Computed values

According to PBEsol, Rh3Al intermetallic in #194 has a cell volume per atom of 13.5 Å³ per atom. At the PBE level, rock-salt hafnium carbide(110) in #225 (film thickness 8.1 Å) shows a work function of 3.78 eV. Experimentally, HfC (Fm-3m) has a work function of 3.4 eV. At the r2SCAN+rVV10 level, the (100) surface plane of TiW2 intermetallic in #69 (film thickness 4.8 Å) (remark: doubtful: it includes the strain energy of another functional's geometry) shows a specific surface energy of 3.49 J m⁻². At the PBEsol level, cubic indium nitride shows a cell volume per atom of 15.5 Å³ per atom. When InN (P63mc) is measured, the volume is 15.39 Å³/atom (diffraction). At the MS2 level, an isolated sheet of 2H-tungsten ditelluride (4-layer) shows a hole effective mass (harmonic mean over directions) of 0.393 m0. At the PBE level, the (11-20) surface plane of scandium gallium nitride ScGaN2 in #156 (film thickness 6.7 Å) shows a calculated band-gap energy of 1.93 eV. At the rev-vdW-DF2 level, a neutral O_i center in hexagonal GST-147 in #164 (36-atom cell, chemical potentials of the pure elements) (remark: doubtful) shows a formation energy E_f of -0.78 eV. According to PBEsol, the (010) surface plane of indium aluminum nitride InAl3N4 in #8 (film thickness 8.0 Å) has an electron affinity of 3.86 eV. At the PBEsol level, a neutral V_Si center in TaSi2 (tantalum disilicide) in #153 (27-atom cell, Ta-rich growth conditions) shows a formation energy E_f of 1.65 eV. At the rSCAN level, the (101) surface plane of barium indium oxide Ba3In2O6 in #139 (film thickness 12.3 Å) (remark: doubtful: it includes the strain energy of another functional's geometry) shows a specific surface energy of 0.75 J m⁻². According to SCAN, 1T-hafnium disulfide (remark: doubtful: it includes the strain energy of another functional's geometry) has a ΔEf of -1.78 eV per atom. According to PBEsol, the (111) surface plane of Mg3Sc intermetallic in #221 (film thickness 7.8 Å) has a specific surface energy of 0.96 J m⁻². According to PET-OMAD-S (machine-learned potential), α-cristobalite germanium dioxide in #92 has a cell volume per atom of 14.8 Å³ per atom. As measured, GeO2 (P42/mnm) has a volume of 9.22 Å³/atom (diffraction). At the PBE level, P substituting for S (6-fold site) in a sheet of GeBi2S2Te2 (1 in 8) (remark: doubtful) shows a work function of 5.49 eV. At the LDA level, an isolated sheet of TiOBr (titanium oxybromide) in #59 (thickness 1 layer) shows a DOS near EF (about ±0.2 eV) of 0.499 states/eV per atom. At the MACE-MPA-0 (machine-learned potential) level, the (110) surface plane of LaAu2Sn intermetallic in #225 (film thickness 5.1 Å) shows a specific surface energy of 0.71 J m⁻².